Computed values

Compound & Symmetry & System & Theory & Remark & Result & experiment \\
\hline
CdMnS2 & Cm & - & PET-OMat-S (machine-learned potential) & - & formation energy -0.60 eV per atom & - \\
CdTiO3 & R-3c & - & PBEsol & - & formation energy -2.31 eV per atom & CdTiO3 (α): formation enthalpy -294.42 kcal/mol (298 K) \\
K$_{2}$TaNbO$_{6}$ & #6 & -2.25% biaxial strain in the (001) plane, other dimensions held & PBEsol & - & lowest optical phonon at the zone centre (negative if imaginary) 52.46 cm⁻¹ & - \\
zinc-blende CdS & #216 & - & B3LYP & - & computed smallest direct gap 2.380 eV & band gap 2.5 eV (cubic, 298 K) \\
HfZrSe$_{4}$ & - & freestanding sheet & PBEsol & - & lowest optical phonon at the zone centre (negative if imaginary) 53.82 cm⁻¹ & - \\
MoPt$_{2}$Si$_{3}$ & #26 & - & PBEsol & - & volume 14.5 Å³ per atom & volume 14.57 Å³/atom (293 K, diffraction) \\
In$_{3}$Ga$_{2}$Al$_{2}$P$_{7}$ & #160 & - & PET-OMat-S (machine-learned potential) & - & elastic constant C44 33.60 GPa & - \\
Ga$_{4}$AlAs$_{5}$ & #82 & - & HSE06@PBE & - & computed band gap 1.54 eV & Al0.2Ga0.8As (alloy, F-43m): band gap 1.7 eV (film, host layers of quantum well solar cell) \\
Si$_{2}$C$_{3}$ & #160 & at 3 GPa & rev-vdW-DF2 & - & density of states within about 0.2 eV of the Fermi level 0.184 states/eV per atom & - \\
GaAl$_{2}$Sb$_{3}$ & #156 & +2.4% uniaxial strain along [0001], other dimensions held & PBE & without LO-TO splitting & highest zone-center phonon frequency 301 cm⁻¹ & - \\
Hf$_{2}$TiVO$_{8}$ & #111 & on the lattice of Hf2ZrTiO8 & PBEsol & - & net magnetic moment 0.08 μB per atom & - \\
W$_{3}$MoO$_{12}$ & #107 & -2% biaxial strain in the (001) plane & PBEsol & doubtful & mean electron effective mass 0.23 electron masses & - \\
quartz-type BPO$_{4}$ & #152 & +3% biaxial strain in the (0001) plane & PBEsol & - & lattice constant a 4.628 Å; lattice constant c 9.857 Å; density 2.882 g/cm³; mean distance to the nearest neighbour 1.481 Å; shortest distance from B to its first shell of neighbours 1.470 Å; longest distance from B to its first shell of neighbours 1.471 Å & unstrained BPO4 (quartz type, P3121): a = 4.47, c = 9.926 Å (single crystal, rotating crystal and Weissenberg), density 3.05 g/cm³ (sink-float) \\
Ag$_{3}$Au$_{3}$GaSb & #160 & on the lattice of Ag3Cu3GaSb & PBEsol & - & density of states within about 0.2 eV of the Fermi level 0.223 states/eV per atom & - \\
TaNb$_{2}$C$_{3}$ & #187 & - & PBE & without LO-TO splitting & highest zone-center phonon frequency 628 cm⁻¹ & - \\
AlBNP & P-6m2 & - & PBE+D3 & - & computed band gap 0.37 eV & - \\
ScTaC$_{2}$ & #227 & - & PET-OMAD-S (machine-learned potential) & - & bulk modulus 225 GPa & - \\
MnFe4Co3 & Cmm2 & +1.5% biaxial strain in the (001) plane & PBE & - & net magnetic moment 2.13 μB per atom & - \\
Nb$_{2}$CN & #166 & - & vdW-DF & - & density of states within about 0.4 eV of the Fermi level 0.321 states/eV per atom & - \\
NaLiS2 & P63/mmc & -1.6% uniaxial strain along [1-100] & PBE & - & mean electron effective mass 0.38 electron masses & - \\
LiGaCl$_{4}$ & #12 & -1.5% uniaxial strain along [010] & PBE+D3(BJ) & - & lattice constant a 11.88 Å; lattice constant b 3.502 Å; lattice constant c 6.138 Å; density 2.894 g/cm³; mean distance to the nearest neighbour 2.381 Å; shortest distance from Ga to its first shell of neighbours 2.299 Å & - \\
YReSi & P4/nmm & - & r2SCAN & doubtful: it includes the strain energy of another functional's geometry & formation energy -0.53 eV per atom & - \\
rhombohedral MoS$_{2}$ & - & at 1 GPa & PBE+D3(BJ) & - & lattice constant a 3.144 Å; lattice constant c 17.71 Å; density 5.259 g/cm³; mean distance to the nearest neighbour 2.395 Å; shortest distance from S to its first shell of neighbours 2.395 Å; longest distance from S to its first shell of neighbours 2.396 Å & MoS2 (3R, R3m) at ambient pressure: density 5.0098 g/cm³ (single crystal); MoS2 (molybdenite-3R, R3m) at ambient pressure: a = 3.16, c = 18.45 Å \\
HfNb$_{2}$N$_{3}$ & #12 & - & PBEsol & - & density of states within about 0.4 eV of the Fermi level 0.363 states/eV per atom & - \\